Calculated properties

Within MACE-MPA-0 (machine-learned potential), BaCaMg₂ [No. 123] is found to have an elastic constant C44 of 19.84 GPa, a Poisson's ratio (Hill average) of 0.227, a longitudinal speed of sound in a polycrystal of 3.825 km/s, a transverse speed of sound in a polycrystal of 2.273 km/s and an elastic Debye temperature of 226.2 K.

Within HISS, PbSn₄Te₅ [No. 166] is found to have a volume of 32.4 Å³ per atom.

Sn₃Si [No. 51] was studied in HSE, where its lowest optical phonon at the zone centre (negative if imaginary) equals 40.70 cm⁻¹.

AgGaSe₂ [No. 115] (ε_[110] = +2.4%, uniaxial) was studied in GGA-PBEsol, where its energy relative to the unstrained cell equals 1.199 meV/atom and its uniaxial stress, positive in tension equals 0.718 GPa.

Cs2HfBr2I4 [C2/m] was studied in GGA-PBEsol (remark: doubtful), where its hole mass (harmonic mean over directions) equals 0.802 m_e.

Pt₄AgTi₄Cu [No. 25] was studied in MACE-MPA-0 (machine-learned potential), where its elastic Debye temperature equals 286.7 K.

Within r²SCAN, BaSi₂ [No. 191] ((112̄0)-plane biaxial strain: -2%) is found to have a volume of 24.6 Å³ per atom. Experimentally, unstrained BaSi2 (P6/mmm) has a volume of 26.87 Å³/atom (diffraction).

SnSiGe₂ [No. 156] (pressurized to 3 GPa) was studied in PBEsol+SOC, where its density of states within about 0.2 eV of the Fermi level equals 0.115 states/eV per atom.

Within HSE, CuIn₃P₂S₂ [No. 115] is found to have an elastic Debye temperature of 296.8 K.

Mg₃Zn₄Se₇ [No. 160] was studied in GGA-PBEsol, where its lowest optical phonon at the zone centre (negative if imaginary) equals 25.99 cm⁻¹, its mean lattice thermal conductivity at 300 K equals 10.15 W/(m K), its lattice thermal conductivity across the c axis at 300 K equals 10.77 W/(m K), its lattice thermal conductivity along the c axis at 300 K equals 8.912 W/(m K) and its mean lattice thermal conductivity at 300 K with a single isotope of each element equals 10.62 W/(m K).

Within HSE, ZnHg3Se2Te2 [Cmm2] is found to have a calculated smallest direct gap of 0.346 eV and a hole mass (harmonic mean over directions) of 0.125 m_e.

Within LDA, RaZrO₃ [No. 221] (remark: without LO-TO splitting) is found to have a highest zone-center phonon frequency of 484 cm⁻¹.

GeBiTe₂Se [No. 5] ((001)-plane biaxial strain: +0.5%) was studied in HSE06+D3(BJ), where its calculated band gap equals 0.44 eV.

CdTe was studied in GW (G₀W₀@r2SCAN), where its calculated band gap equals 1.55 eV. Experimentally, it has a band gap of 1.5 eV (sphalerite, at Γ).

Ga₄SbAs₃ [No. 8] was studied in GGA-PBEsol, where its volume equals 24.1 Å³ per atom.

HfV2WN4 [Pmm2] was studied in SevenNet-0 (machine-learned potential) (remark: doubtful: it relaxed to a cell whose proportions differ from the given one's by over 8%), where its lowest optical phonon at the zone centre (negative if imaginary) equals -109.7 cm⁻¹.

LaY₃Pd₄O₁₀ [No. 6] (+2.4% (001) biaxial strain, out-of-plane dimension fixed) was studied in HSE, where its calculated smallest direct gap equals 2.801 eV.

WPd3 [P63/mmc] (on the lattice of WRh3) was studied in r2SCAN+rVV10, where its calculated band gap equals 0.00 eV.

K₅H₄Cl [No. 71] (lattice fixed to that of Rb₅H₄Cl) was studied in GGA-PBEsol, where its calculated smallest direct gap equals 3.421 eV.

TaCuGeSi [No. 129] was studied in SevenNet-l3i5 (machine-learned potential), where its bulk modulus equals 168 GPa.

TiSiC2 [R3m] (-0.5% uniaxial strain along [0001]) was studied in r²SCAN, where its mean transverse strain equals 0.106 %.

Ti₂Si [No. 140] was studied in HSE, where its calculated band gap equals 0.00 eV.

Ca₂CdIBr₅ [No. 8] (ε_[010] = +1.2%, uniaxial) was studied in HSE06+D3(BJ) (remark: without LO-TO splitting), where its highest zone-center phonon frequency equals 239 cm⁻¹.

Within PET-MAD-S 1.6 (machine-learned potential), SnHg₆S₃Te₄ [No. 8] is found to have a volume of 30.9 Å³ per atom.